First-principles data

| crystal | symmetry | system | method | result | experiment |
|---|---|---|---|---|---|
| Al5GaIn5ScTeS17 | P1 | - | HSE06 | calculated smallest direct gap 2.40 eV; calculated energy gap including spin-orbit interaction 2.31 eV; density 3.33 g/cm^3; energy above the lowest-energy combination of other phases 43 meV per atom | - |
| Li2Ni6O7 | R-3m | - | r2SCAN+U+rVV10 | maximum local moment m_max 1.67 μ_B; net magnetization 0.00 T; energy of the lowest non-ferromagnetic order relative to the ferromagnetic state -91 meV per magnetic atom | - |
| NaLiTe | Pnma | - | optB86b-vdW | volume per atom 24.3 Å³/atom | volume = 25.07 Å³/atom (diffraction) |
| Au2Ti3N2 | R-3m | - | r²SCAN | net spin moment 0.17 μB per atom | - |
| Ir2CsAs2 | I4/mmm | - | r²SCAN | density 9.19 g/cm^3; energy above the lowest-energy combination of other phases -115 meV per atom; cohesive energy (E_coh) 4.70 eV per atom; D(EF) 0.25 per eV per atom | - |
| Ga2Rh3Li | Cmmm | - | r²SCAN | shear modulus G 86 GPa; Young's modulus 222 GPa | - |
| NaTi5O4 | R3m | - | r2SCAN+rVV10 | E_f -2.29 eV per atom | - |
| GaLuBaO2S2 | Pnma | - | r2SCAN+rVV10 | E_f -2.42 eV per atom | - |
| Ag7PtF4 | P3m1 | no spin | r²SCAN | E_f -0.75 eV per atom | - |
| NiCu3Te8 | P-3m1 | - | r2SCAN+rVV10 | E_f -0.06 eV per atom | - |
| Bi2SrO4 | C2/m | - | r2SCAN+rVV10, with faces that a learned potential relaxed and DFT didn't | formation energy of a 5 nm nanoparticle from MLIP-relaxed slabs (no DFT relaxation) -1.853 eV per atom | - |
| CrAg2O2 | P-3m1 | neutral vacant oxygen site | r²SCAN | vacancy-induced change in total magnetic moment 1.67 μ_B | - |
| AlGaBeGeN4 | I-4 | - | r²SCAN | shear modulus G 135 GPa; Young's modulus 332 GPa | - |
| W2Y3SbO12 | Pc | - | DD-r2SCANH with spin-orbit coupling | energy by which the lowest direct gap exceeds the band gap with the DD-r2SCANH functional 0.09 eV | - |
| La5Te4 | I4/m | - | r²SCAN | net spin moment 0.00 μB per atom | - |
| NbSbO5 | P21/c | - | PBEsol | volume per atom 11.9 Å³/atom | - |
| In2CoS4 | Fd-3m | - | r2SCAN+rVV10 | maximum local moment m_max 2.38 μ_B; net magnetization 0.00 T; energy of the lowest non-ferromagnetic order relative to the ferromagnetic state -29 meV per magnetic atom | - |
| Rh2TiTe6 | P-31m | - | r2SCAN+D4 | density 7.22 g/cm^3; energy above the lowest-energy combination of other phases 93 meV per atom; D(EF) 0.50 per eV per atom | - |
| Ni2Pd4GaSi5 | Pmc21 | - | r²SCAN | energy above the lowest-energy combination of other phases 34 meV per atom; D(EF) 0.25 per eV per atom | - |
| Co2KO4 | Pmmn | - | r2SCAN+U | shear modulus G 45 GPa; Young's modulus 117 GPa | - |
| AuZr | P4/nmm | (001) slab | LDA | γ_surf 1.72 J/m^2 | - |
| Pd3LaSi | Imma | (010) slab | r²SCAN | γ_surf 1.18 J/m^2 | - |
| In7YO12 | R3 | - | r²SCAN | net spin moment 0.00 μB per atom | - |
| Bi3Se2S2 | C2/m | - | r2SCAN+rVV10 | volume per atom 29.3 Å³/atom | - |